[r2SCAN meta-GGA] LaY2ScP4 (#10), V_Sc^{0} defect, 32-atom cell, from the pure elements: E_form = 6.94 eV
[DFT (PBEsol)] Ni2AuZn (Pmmn), (100) surface, 8.5 Å film (remark: doubtful: the cells may differ in a second way, such as a distortion that only some of them made, so their differences needn't come from the stated change): workfunction = 5.08 eV
[r2SCAN meta-GGA] Ti2Mn2VFeAl2 (#115) (remark: doubtful): mass per unit volume = 5.344 g/cm³, avg. NN distance r_NN = 2.632 angstrom, Fe–neighbour distance averaged over the 8 closest atoms = 2.630 angstrom, V–neighbour distance averaged over the 8 closest atoms = 2.659 angstrom
[HSE06 hybrid DFT] ordered PbS0.4Se0.6 (#71), (001) face, 10.6 Å film: calculated band gap E_g = 0.38 eV
[r2SCAN meta-GGA] Cu4Zn4Al (I4/mmm), Au substituting for Zn, 1 in 12: a = 7.870 angstrom, c-axis lattice parameter = 3.772 angstrom, average distance from the impurity site to the 12 nearest atoms = 2.673 angstrom, lattice volume change on a per-atom basis = 1.331 %
[r2SCAN meta-GGA] Cd4HgSSe4 (#44), V_Cd^{0} defect (site 2 of 4), 30-atom cell, from the pure elements: E_form = 4.03 eV
[r2SCAN meta-GGA] Pd2AuBi (Fm-3m), Sb substituting for Bi, 1 in 8: a = 6.620 angstrom, average distance from the impurity site to the 8 nearest atoms = 2.752 angstrom, lattice volume change on a per-atom basis = -0.509 %
[DFT-LDA] KTlO2 (#166), (11-20) face, 5.2 Å film (remark: doubtful: it includes the strain energy of another functional's geometry): surface formation energy = 0.78 J m⁻²
[DFT (PBEsol)] Ti3FePd12 (P-6m2), neutral Pd vacancy (next to 2 Fe, 8 Pd and 2 Ti), 48-atom cell (remark: doubtful: the average over energy may be far from the value at the Fermi level itself, and can even change the other way): D(E) averaged from about 0.4 eV below to about 0.4 eV above E_F = 0.545 states/eV per atom, spin polarization near E_F = -20.36 %
[HISS] EuGa4 (I4/mmm): magnetic moment = 1.40 μB per atom [lab value: saturation moment per atom 1.4 μB (BaAl4-type tetragonal, single crystal, in a saturating field, 2 K, isothermal magnetisation)]
[HSE06 hybrid DFT] ordered Hg0.5Zn0.5Te (#3), Cd_Zn defect (site 2 of 2), 1 in 6: substitution energy E_sub = 0.07 eV
[r2SCAN meta-GGA] BaLaAgO4 (#107): cell volume per atom = 15.5 Å³/atom
[r2SCAN+D3(BJ)] LuClBr2 (#12): mass per unit volume = 4.801 g/cm³, avg. NN distance r_NN = 2.667 angstrom, a = 6.935 angstrom, b lattice parameter = 11.66 angstrom, c-axis lattice parameter = 6.715 angstrom, conventional unit cell angle β = 109.5 degrees
[EV93] CaPbSn2O6 (#38): average ε_∞ = 4.459, mean long-wavelength refractive index = 2.112
[SevenNet-l3i5 (machine-learned potential)] AgRh5Se8 (F-43m): compression modulus = 99 GPa
[r2SCAN+D3(BJ)] ordered TaW0.2Mo0.8 (#123): cell volume per atom = 16.4 Å³/atom
[HSE06 hybrid DFT] hexagonal lithium peroxide (#194), W_Li defect (site 1 of 2), 6.25% W: calculated max. energy gap near E_F = 2.817 eV, calculated energy gap between occupied and unoccupied states = 0.000 eV [lab value: undoped LiO (P63/mmc): optical gap 3.0 eV (powder, 295 K, UV/Vis diffuse reflectance)]
[r2SCAN+rVV10] NbMoS2Se2 (Imm2), neutral Se vacancy (next to 3 Mo), 24-atom cell: average outward relaxation of the first-neighbor shell around the defect = -0.026 angstrom, maximum host-atom displacement = 0.063 angstrom
[r2SCAN meta-GGA] Ti2C (Fd-3m), P substituting for C, 12.5% P: D(E) averaged from about 0.4 eV below to about 0.4 eV above E_F = 0.579 states/eV per atom
[HSE06 hybrid DFT] ScPd (Pm-3m), Au substituting for Pd, 1 in 16 (remark: doubtful: it includes the strain energy of another functional's geometry): substitution energy E_sub = 0.43 eV
[HSE06 hybrid DFT] BaMo3Te3 (#176), (0001) face, 6.8 Å film (remark: doubtful): EA = 2.83 eV
[r2SCAN+D3(BJ)] Ca2AgN (#63), (001) face, 4.9 Å film: surface formation energy = 0.84 J m⁻²
[mTASK] CsHg2TlTe2Se2 (#5): average electron effective mass = 0.57 m_e
[DFT (PBEsol)] Tl2Fe3S4 (#12), V_Tl^{0} defect, 36-atom cell (remark: doubtful): D(E) averaged from about 0.4 eV below to about 0.4 eV above E_F = 0.704 states/eV per atom, spin polarization near E_F = 0.10 %, total spin moment per cell = 0.750 μB, highest spin moment of any atom = 0.616 μB